Simulation summary

Formula	Space group	Case	Method	Remark	Result	experiment
SrCrO<sub>4</sub>	I4<sub>1</sub>/a	-	HSE06	-	calculated band gap 3.8 eV	SrCrO4 (P21/c): band gap 2.44 eV
B2 TiPt	-	-	r2SCAN+rVV10	-	volume 16 Å³/atom	volume 16.26 Å³/atom (diffraction)
K<sub>4</sub>Na<sub>5</sub>Lu<sub>9</sub>O<sub>18</sub>	P31m	-	r²SCAN	-	volume 14 Å³/atom	-
crystal of ZnTe with lithium doping of 10^20.2 per cm³, thermally annealed at 500 °C following 825 °C growth at anion share 1 under hydrogen at 10^−1 bar	-	-	VASP (PBEsol with hybrid band edges)	-	log10 of the holes per cm³ 18.53; log10 of the solubility per cm³ 20.74; supersaturation -0.0735 eV	-
Tl2SrF4	I4/mmm	(001) surface	band alignment in G0W0 (on r2SCAN's bands)	-	ionisation energy by G0W0 at the most stable face 6.92 eV; electron affinity by G0W0 1.56 eV	-
HfN gate on 2.6 nm HfO<sub>2</sub> with a 0.5 nm SiO<sub>2</sub> interfacial layer (1 C + 2 N in the O plane, 3 Ga in the contact plane, 3 C + 1 vacant in the 2nd plane)	-	-	drift-diffusion with the PBEsol/HSE06 barrier	-	threshold voltage -0.0829 V	-
Sr2MnFeO6	P-6m2	-	r2SCAN+U	-	volume 12 Å³/atom	-
Sb dissolved in Ag at 425°C under −1.5 GPa	-	-	PBEsol barriers and modes in the five-frequency model	positive pressure is hydrostatic tension	log10 of the solute's D in cm²/s -14.12	-
BaSrCaF<sub>6</sub>	P3m1	-	r²SCAN	-	net magnetic moment 0.0 μB/atom	-
Ag3TeI	R3	-	r2SCAN+rVV10	-	net magnetic moment 0.0 μB/atom	-
LuOI	P4/nmm	-	r2SCAN+rVV10	-	density 7.81 g/cm³; energy above competing phases -92 meV/atom; cohesive energy 5.92 eV/atom	-
CaAlSiH	P3m1	-	r²SCAN	-	net magnetic moment 0.0 μB/atom	-
SnS, doped with 10^18.4 cm⁻³ Na, grown at 300 °C with anion share 1	-	-	HSE (33% exact exchange) defect energies in mass action	in holes, at the solubility limit	log10 of the doping limit per cm³ 19.01	-
ZrAsP	P4/nmm	-	LDA	-	net magnetic moment 0.0 μB/atom	-
Ag<sub>2</sub>HgO<sub>2</sub>	I4/mmm	-	r2SCAN+rVV10	-	formation energy -0.2 eV/atom	-
C15 LaRu<sub>2</sub>	Fd-3m	-	LDA	-	volume 18 Å³/atom	volume 19.49 Å³/atom (diffraction)